Simulation summary

CsAgCdSe2 (P21/c), temperature: 300 | r2SCAN+rVV10 | c-axis κ_lat at 300 K from first-principles Boltzmann transport (r²SCAN): 0.53 W m-1 K-1
orthorhombic Li3GaAs2 (Cmce), temperature: 300, grain: 50 | r2SCAN meta-GGA | c-axis κ_lat at 300 K from first-principles Boltzmann transport (r²SCAN): 5.36 W m-1 K-1 | fraction of bulk lattice thermal conductivity retained at a grain size of 50 nm at 300 K (r2SCAN): 53 %
wolframite-type ScTaO4 (P2/c), temperature: 300 | r2SCAN meta-GGA | c-axis κ_lat at 300 K from first-principles Boltzmann transport (r²SCAN): 12.03 W m-1 K-1
Li2WO4-I, temperature: 300 | r2SCAN meta-GGA | c-axis κ_lat at 300 K from first-principles Boltzmann transport (r²SCAN): 3.94 W m-1 K-1
rhombohedral TmOCl (R-3m), temperature: 300 | r2SCAN+rVV10 | c-axis κ_lat at 300 K from first-principles Boltzmann transport (r²SCAN): 1.42 W m-1 K-1
SrH2 (Fm-3m), temperature: 300 | r2SCAN meta-GGA | c-axis κ_lat at 300 K from first-principles Boltzmann transport (r²SCAN): 17.06 W m-1 K-1
alpha-NaAlH4, temperature: 300 | r2SCAN meta-GGA | c-axis κ_lat at 300 K from first-principles Boltzmann transport (r²SCAN): 2.44 W m-1 K-1
wurtzite BAs (P63mc), temperature: 300 | r2SCAN meta-GGA | c-axis κ_lat at 300 K from first-principles Boltzmann transport (r²SCAN): 884.94 W m-1 K-1 [experimental value: BAs (zincblende, F-43m): thermal conductivity 1260 W/(m K) (single crystal, 298 K, isotopically pure 10B, highest of many spots, time-domain thermoreflectance)]
MgGa2As2S4 (P-3m1), temperature: 300 | r2SCAN+rVV10 | c-axis κ_lat at 300 K from first-principles Boltzmann transport (r²SCAN): 0.76 W m-1 K-1
chalcopyrite ZnSiAs2, temperature: 300 | r2SCAN meta-GGA | c-axis κ_lat at 300 K from first-principles Boltzmann transport (r²SCAN): 20.88 W m-1 K-1 [experimental value: thermal conductivity 14 W/(m K) (300 K)]
CsRbPd2Te4 (C2221), temperature: 300 | r2SCAN+rVV10 | c-axis κ_lat at 300 K from first-principles Boltzmann transport (r²SCAN): 0.32 W m-1 K-1
orthorhombic BaSm2O4 (Pnma), temperature: 300 | r2SCAN meta-GGA | c-axis κ_lat at 300 K from first-principles Boltzmann transport (r²SCAN): 2.51 W m-1 K-1